formula & space group & case & functional & remark & result & experimental value \\
\hline
In$_{2}$Ga$_{2}$AlP$_{5}$(11-20) surface & R3m, No. 160 & 4.0 Å thick film & DFT-LDA & - & ionization potential 5.81 eV & - \\
Co$_{2}$NiSi$_{6}$(100) surface & I4/mmm, No. 139 & 7.5 Å thick film & r2SCAN meta-GGA & - & work function 5.12 eV & - \\
CoNiAl$_{2}$ & P4/mmm, No. 123 & - & DFT (PBE) & - & density of states within about 0.4 eV of the Fermi level 0.525 states/eV per atom; spin polarisation near the Fermi level 1.56 %; largest spin moment on one atom 0.514 μB & - \\
CuSnO$_{2}$ & P4mm, No. 99 & 2D form, 2-layer & PBE+D3(BJ) & - & mean distance to the nearest neighbour 2.020 Å; height between the outermost atoms 5.928 Å; mean spacing of the layers 4.380 Å & - \\
vacancy-ordered double perovskite cesium hexaiodotellurate(IV) & - & (111) facet, 13.4 Å thick film & r2SCAN meta-GGA & - & computed band gap 1.78 eV & bulk Cs2TeI6 (Fm-3m): optical gap = 1.52 eV (optical) \\
SnGeSb$_{2}$Te$_{5}$(010) surface & Cm, No. 8 & 12.4 Å thick film & MS2 & - & ionization potential 4.59 eV & - \\
ZrTiO4 & P21 & (100) surface, 9.9 Å film & DFT (PBE) & - & mean distance to the nearest neighbour 1.950 Å; distance between the film's outermost nuclei 9.206 Å; shortest distance between two atoms 1.792 Å & - \\
BiSbSeTe$_{2}$ & R3m, No. 160 & 2D form, 1-layer-thick film & rSCAN & - & computed band gap 0.98 eV & - \\
4H-stannic sulfide & - & 2D form, 1-layer-thick film & HSE06@PBE & - & computed band gap 2.37 eV & bulk SnS2 (4-layer polytype, P63mc): band gap = 2.22 eV (optical absorption) \\
WMoO6 & P4mm & Cr substituting for Mo, 1 in 4 & PBE0 & doubtful & computed widest gap near the Fermi level 1.308 eV & - \\
Ga4As3P & P-43m & neutral As-on-P antisite, 32-atom cell, from the pure elements & PBE+D3 & doubtful: it includes the strain energy of another functional's geometry & defect formation energy 0.17 eV & - \\
elemental bismuth & - & (11-20)-cut slab, around 9 angstroms thick, outermost bismuth swapped out for tin & HSE06 hybrid DFT & doubtful: this k-mesh is coarse for a metal & work function 4.24 eV & - \\
Al$_{2}$PAs & Pmc2$_{1}$, No. 26 & - & GW (G₀W₀@PBE) & - & computed band gap 2.40 eV & - \\
LiCd(10-10) surface & R-3m, No. 166 & 6.1 Å thick film & PBE+D3 & - & work function 3.55 eV & - \\
HfMoCN & P3m1, No. 156 & - & MACE-MPA-0 (machine-learned potential) & - & elastic constant C44 45.14 GPa & - \\
LuYO$_{3}$(11-20) surface & P3m1, No. 156 & 5.4 Å thick film & DFT (PBE) & - & surface energy 1.49 J/m² & - \\
VTaC$_{2}$ & R-3m, No. 166 & - & r2SCAN+rVV10 & - & density of states within about 0.4 eV of the Fermi level 0.409 states/eV per atom & - \\
Bi$_{4}$Sb$_{2}$Te$_{9}$ & - & 2D form & DFT (PBEsol) & - & hole mass (harmonic mean over directions) 0.493 m_e & - \\
Rb$_{2}$CdHgF$_{6}$ & Fm-3m, No. 225 & - & DFT (PBE) & - & density 5.220 g/cm³; mean distance to the nearest neighbour 2.448 Å; lattice constant a 9.129 Å; mean distance from Cd to its 6 nearest neighbours 2.244 Å; mean distance from Hg to its 6 nearest neighbours 2.321 Å & - \\
Sn3Si & P-4m2 & - & PET-OMAD-S (machine-learned potential) & - & volume 30.6 Å³ per atom & - \\
BaMn2As2 & I4/mmm & neutral Mn vacancy, 25-atom cell, from the pure elements & PET-OMat-S (machine-learned potential) & - & defect formation energy 0.75 eV & - \\
YScInN3 & P3m1 & Ti substituting for Sc, 1 in 4 & vdW-DF & doubtful: it includes the strain energy of another functional's geometry & substitution energy 1.46 eV & - \\
L11 NiCu(11-20) surface & - & 7.4 Å thick film & DFT-LDA & - & work function 4.86 eV & - \\
Ni3Ga & Pm-3m & - & PBE+D2 & - & density of states within about 0.2 eV of the Fermi level 0.929 states/eV per atom; mean Fermi velocity 2.355 10⁵ m/s; spin polarisation near the Fermi level -39.33 %; largest spin moment on one atom 0.261 μB & - \\